LiTaF6 (R-3)
functional: DFT-r2SCAN
volume: 13.4 Å³/atom

monoclinic Al<sub>3</sub>F<sub>13</sub>K<sub>4</sub> (No. 12), treated as non-magnetic
functional: r2SCAN+rVV10
density: 2.90 g/cm³
cohesive energy: 4.94 eV/atom

cubic Mo<sub>3</sub>Re (No. 223)
functional: DFT-r2SCAN
density: 12.66 g/cm³
energy above competing phases: 14 meV/atom
cohesive energy: 6.10 eV/atom
states at Fermi level: 0.74 per eV per atom

rhombohedral AlSiTe<sub>3</sub> (No. 148)
functional: G0W0 with spin-orbit coupling
calculated band gap: 1.99 eV

hexagonal Bi<sub>2</sub>PdZr<sub>6</sub> (No. 189)
functional: DFT-r2SCAN
phonon-limited resistivity at 300 K along the best direction: 22.64 μΩ cm

cubic BaBi<sub>4</sub>La<sub>3</sub> (No. 221)
functional: DFT-PBEsol
logarithmic mean energy of the phonons that couple, with spin-orbit coupling: 8.9 meV
product of λ and the phonons' mean square energy, with spin-orbit coupling: 33 meV²

NbO(AsO4) (P4/n)
functional: DFT-r2SCAN
calculated band gap: 3.66 eV

ZrRh (Cmcm)
functional: DFT-PBEsol
ratio of the highest to the lowest resistivity by direction: 3.89
phonon-limited resistivity at 300 K along the best direction: 13.82 μΩ cm
resistivity at 300 K of a square wire 8 nm wide: 21.6 μΩ cm
Drude lifetime of the electrons at 300 K: 15.8 fs
plasma energy in PBEsol: 3.87 eV
phonon-limited resistivity at 77 K by Ziman's formula: 3.87 μΩ cm

monoclinic BaF<sub>4</sub>O<sub>2</sub>W (No. 8)
functional: DFT-HSE06
calculated band gap: 5.70 eV

Cs2PdBr6 (I4/mmm)
functional: r2SCAN+rVV10
energy of formation: -1.13 eV/atom

Os2TiAl (Fm-3m)
functional: DFT-r2SCAN
energy of formation: -0.66 eV/atom

cubic Cs<sub>2</sub>F<sub>6</sub>RhTl (No. 225)
functional: DFT-HSE06
calculated band gap: 4.34 eV

monoclinic Al<sub>2</sub>BiSe<sub>6</sub>Y (No. 6)
functional: r2SCAN+rVV10
density: 4.86 g/cm³
energy above competing phases: 32 meV/atom
cohesive energy: 4.18 eV/atom

KH4ClF4 (C2)
functional: r2SCAN+rVV10
energy above competing phases: 14 meV/atom

Sc4B3C (R-3m)
functional: DFT-r2SCAN
volume: 13.8 Å³/atom

Se (P-3m1)
functional: r2SCAN+D4
volume: 24.1 Å³/atom
observed: Se (P21/c): volume = 30.13 Å³/atom (diffraction)

orthorhombic Br<sub>2</sub>CsGaS (No. 29), temperature: 300
functional: Boltzmann equation in PET-MAD, on a structure that the potential relaxed and DFT didn't
mean lattice thermal conductivity at 300 K by the Boltzmann equation in a learned potential: 0.31 W/(m K)
lattice thermal conductivity in its best direction at 300 K by the Boltzmann equation in a learned potential: 0.54 W/(m K)
lattice thermal conductivity in its worst direction at 300 K by the Boltzmann equation in a learned potential: 0.18 W/(m K)
ratio of the best direction's lattice thermal conductivity to the worst's at 300 K by the Boltzmann equation in a learned potential: 3.06
mean lattice thermal conductivity with one isotope of each element at 300 K by the Boltzmann equation in a learned potential: 0.32 W/(m K)
mean width of the phonons, as a share of their frequency, at 300 K by the Boltzmann equation in a learned potential: 5.5 %

ErScWO6 (P312)
functional: DFT-HSE06
remark: 4f levels left out
calculated band gap: 4.98 eV

CsRbK2(O2)2 (P-3m1), temperature: 300
functional: self-consistent phonons (a learned potential corrected by PBEsol, on DFT's structure as the potential relaxed it when warm)
lowest static frequency in the superlattice at 300 K by SCPH in a potential corrected to PBEsol: 26 cm⁻¹
static frequency of the softest mode that doubles the cell at 300 K by SCPH in a potential corrected to PBEsol: 26 cm⁻¹
static frequency of the lowest optical mode at Γ at 300 K by SCPH in a potential corrected to PBEsol: 41 cm⁻¹
static frequency of the lowest optical mode at Γ, if it's polar, at 300 K by SCPH in a potential corrected to PBEsol: 41 cm⁻¹
anharmonicity σ at 300 K by SCPH as relaxed by a learned potential corrected to PBEsol: 0.35
volume at 300 K by SCPH in a potential corrected to PBEsol: 20.82 Å³ per atom

orthorhombic O<sub>4</sub>Sr<sub>2</sub>Zr (No. 61)
functional: DFT-r2SCAN
density-of-states mass of the electrons: 1.05 mₑ
electron mass in the lightest direction: 0.48 mₑ
electron mass in the heaviest direction: 6.82 mₑ
electrons' distance to the next band at their edge: 0.07 eV
density-of-states mass of the holes: 12.00 mₑ
hole mass in the lightest direction: 2.19 mₑ

orthorhombic Au<sub>2</sub>O<sub>3</sub> (No. 43)
functional: DFT-r2SCAN
least direct gap in r2SCAN, from whose bands the model starts: 1.58 eV

tetragonal LiS<sub>2</sub>Sb (No. 141)
functional: DFT-PBEsol
density: 4.07 g/cm³
states at Fermi level: 0.03 per eV per atom

trigonal Ag<sub>3</sub>C<sub>6</sub>CoN<sub>6</sub> (No. 162)
functional: DFT-r2SCAN
static permittivity: 4.2

rhombohedral C<sub>3</sub>N<sub>3</sub>TlZn (No. 167)
functional: DFT-r2SCAN
energy of formation: 0.30 eV/atom